Within r2SCAN+rVV10, ZrTe2 (R-3m) is found to have a mean atomic volume of 32 Å³/atom.

Within r2SCAN, C8H32B6CrO2 (P21/c) (remark: not the ground state; doubtful: the run may have ended in a false, metastable or unconverged electronic or spin state) is found to have a largest on-site spin moment of 1.989 μ_B.

Ti4NiGaN2 (P-6m2) (-1% uniaxial strain along [1-100]) was studied in r2SCAN, where its average strain perpendicular to the loading direction equals 0.292 %.

Fe6BP2 (P-62m) (no spin) was studied in PBEsol, where its DOS within ~0.2 eV of E_F equals 1.351 states/eV per atom and its ΔE relative to the FM-initialized calculation equals 136.1 meV per Fe atom.

Within r2SCAN, Pt7Pb (Fm-3m) (-2% biaxial strain in the (110) plane) is found to have a strain energy of 5.828 meV/atom and an average in-plane stress (σ_xx + σ_yy)/2 (tensile > 0) of -2.718 GPa.

Within PBEsol, Sr2MoO5 (C2) is found to have a ΔH_f of -2.6 eV/atom.

Within r2SCAN, Pb2TeS (P4/mmm) is found to have a calculated lowest direct band-gap energy E_dir of 0.316 eV.

Within r2SCAN+D3(BJ), Ga4TeS3 (C2/m) (P1 order with 50% unlike pairs) (remark: doubtful: it includes the strain energy of another functional's geometry) is found to have an energy difference ΔE with respect to the Cm ordered configuration of -12.86 meV/atom.

Within PBEsol, CrFe2Cu (I4/mmm) (remark: doubtful) is found to have a C12 of 187.7 GPa, a C13 of 141.3 GPa, a C33 of 249.1 GPa, a C44 of 148.9 GPa, a largest on-site spin moment of 1.884 μ_B and a Poisson's ratio from the Hill-averaged bulk and shear moduli of 0.269.

Within r2SCAN+rVV10, C16Co3CrNO14 (P21/m) is found to have a calculated lowest direct band-gap energy E_dir of 1.805 eV.

Ba2PdS (R-3m) was studied in PBEsol, where its bulk modulus equals 39 GPa.

WZ InP (-0.8% biaxial strain in the (10-10) plane) was studied in GFN1-xTB (tight binding), where its mean atomic volume equals 26 Å³/atom. Experimentally, unstrained InP (F-43m) has a volume of 25.41 Å³/atom (diffraction).

Within vdW-DF2, Cs2LiVI6 (P-3m1) is found to have a magnetization M of 0.2 μ_B/atom.

Within AM05, CoAgAl2 (Fm-3m) (at 10 GPa) is found to have a mean atomic volume of 13 Å³/atom.

InGaTe3 (P61) was studied in MS0, where its calculated lowest direct band-gap energy E_dir equals 1.317 eV.

Within LDA, Sr4PBiS (I4mm) (at 2 GPa) is found to have a calculated energy gap of 0.5 eV.